First-principles data

Al2GaN3 [#156], neutral N monovacancy (site 4 of 6), 48-atom supercell by B3LYP (remark: doubtful) => computed max. energy gap near EF 2.822 eV, total spin magnetic moment of the cell 0.500 μ_B, maximum atom-resolved spin moment 0.040 μ_B [experimental value: Al2GaN3 (alloy, P63mc): band gap 4.87 eV (film, optical transmittance and reflectance)]
2H-SnS2 [P-3m1], under -2.4% of biaxial strain in the (0001) plane by HSEsol => computed max. energy gap near EF 2.165 eV, computed ε(lowest unoccupied) − ε(highest occupied) 2.165 eV [experimental value: unstrained SnS2 (P-3m1): band gap 2.28 eV (single crystal, 300 K, indirect, XPS and IPES)]